formula, space group, case, method, remark, result, measured
B3 aluminum arsenide, -, -, fully quasi-harmonic phonons in HSE06 (with r2SCAN's k-mesh correction), -, mean linear thermal expansivity at T = 300 K from fully quasi-harmonic HSE06 phonons 4.1 ×10⁻⁶ K⁻¹, "linear thermal expansion coefficient 5.2 10⁻⁶/K (sphalerite, 300 to 1100 K, mean, from lattice parameter data)"
rubidium dimolybdate (Rb2Mo2O7), "Cmce, orthorhombic", -, r²SCAN, -, V/N 18.6 A^3/atom, "Rb2Mo2O7 (Ama2): volume 17.76 Å³/atom (293 K, diffraction)"
Mg2Sn(CN2)N2, "P-3m1, trigonal", -, r²SCAN, -, average sound velocity v_m 3.16 km/s; maximum sound velocity over all directions 9.28 km/s; speed of the slowest acoustic mode in its slowest direction 1.47 km/s; polycrystalline acoustic impedance 30.7 MRayl; Cahill's glass limit of the phonon thermal conductivity at 300 K 1.22 W/mK, -
beta-sodium ferrite, -, -, r2SCAN+U, -, V/N 13.6 A^3/atom, volume 13.60 Å³/atom (diffraction)
PbBi8Sb4As3, "R3m, rhombohedral", (02-21) slab, r2SCAN+rVV10, -, surface energy 0.46 J m⁻², -
K2InHf2O2N3, "R-3m, rhombohedral", -, HSE06, -, calculated smallest valence-to-conduction band separation at the same k-point 2.55 eV; mass per unit volume 7.36 g/cm³; E_hull (compound itself excluded from the hull) 109 meV atom⁻¹, -
MgCN2, I-42d, -, r2SCAN+rVV10, -, V/N 7.6 A^3/atom, -
CoFe3(PO4)4, "Pm, monoclinic", -, r2SCAN+U, -, V/N 11.4 A^3/atom, -
Ti4VC5, "I4/m, tetragonal", spin-orbit: if heavy, anisotropic Eliashberg theory in r2SCAN, -, "anisotropic Eliashberg T_c (r2SCAN, with any spin-orbit correction) 1.6 K", -
V2O5, P21/m, -, r2SCAN+U, -, shear modulus 21 GPa; tensile modulus 52 GPa, -
TiRu2O6, "P4_2/mnm, tetragonal", "double counting: following, bands: r2scan, kelvin: 600", r2SCAN+DMFT at 600 K, -, "relative resistivity variation (assumed scattering rate 1/τ → 0.1/τ) 20 %; paramagnetic PF (DMFT, 600 K) 3.3 μW/(cm K²); electronic contribution to the thermal conductivity of the paramagnetic phase at 600 K (DMFT) 4.2 W/mK", -
Li2La2Pr4Ga, "Amm2, orthorhombic", -, r²SCAN, 4f moments left out; the magnetic order is undecided, max. atomic moment 0.23 Bohr magnetons; spontaneous magnetization 0.00 T; absolute DOS spin polarization at E_F 0.00 %; magnetic energy difference ΔE = E_other − E_FM (lowest-energy other order) -3 meV per magnetic atom, -
GeP3, R-3m, -, r2SCAN+rVV10, -, formation energy per atom 0.01 eV per atom, -
Si10C9, "C222, orthorhombic", -, r²SCAN, -, bulk modulus B 210 GPa, -
thorium disulfide (ThS2), "P-3m1, trigonal", (0001) slab, r2SCAN+rVV10, -, ionization potential (IP) 7.11 eV, -
ZrPd2Be3, "P6/mmm, hexagonal", (11-20) slab, r2SCAN+rVV10, -, surface energy 2.29 J m⁻², -
antiperovskite manganese nickel nitride, -, -, r²SCAN, -, shear modulus 85 GPa; tensile modulus 212 GPa, -
NiPtP4, "P2_1/c, monoclinic", -, r²SCAN, -, V/N 14.6 A^3/atom, -
lanthanum oxybromide (LaOBr), "P4/nmm, tetragonal", -, r²SCAN, -, net magnetization 0.00 μB/atom, -
scandium monocarbide (ScC), "R-3c, rhombohedral", -, PBEsol, -, mass per unit volume 3.77 g/cm³; density of states at the Fermi level 0.60 per eV per atom, ScC (hexagonal): density 3.577 g/cm³ (X-ray)
GaAlO3, "Pna2_1, orthorhombic", -, r²SCAN, -, shear modulus 94 GPa; tensile modulus 245 GPa, -
m-gallium telluride, -, -, "AMSET without the carriers' screening of phonons (r2SCAN's bands fitted to HSE06's, with spin-orbit coupling)", -, "fraction of hole scattering due to polar phonons in the pure crystal at 600 K 83 %; ratio of the maximum p-type power factor along the best axis to the worst-axis power factor at the same carrier concentration (AMSET, 600 K) 9.1; (S²σ)_max for hole doping along the highest-PF axis (AMSET, T = 600 K) 20.3 μW/(cm K²); AMSET-predicted p-type electrical conductivity at a carrier density of 10¹⁹ cm⁻³ and T = 600 K 34 S/cm; hole mobility at p = 10¹⁹ cm⁻³ and 600 K (AMSET) 21 cm2/V·s", -
ordered WSe0.5S1.5, "P6_3/mmc, hexagonal", -, r2SCAN+D4, -, shear modulus 39 GPa; tensile modulus 95 GPa, -
B2PN, "I-42d, tetragonal", (211) slab, r²SCAN, may be polar, surface energy 1.69 J m⁻², -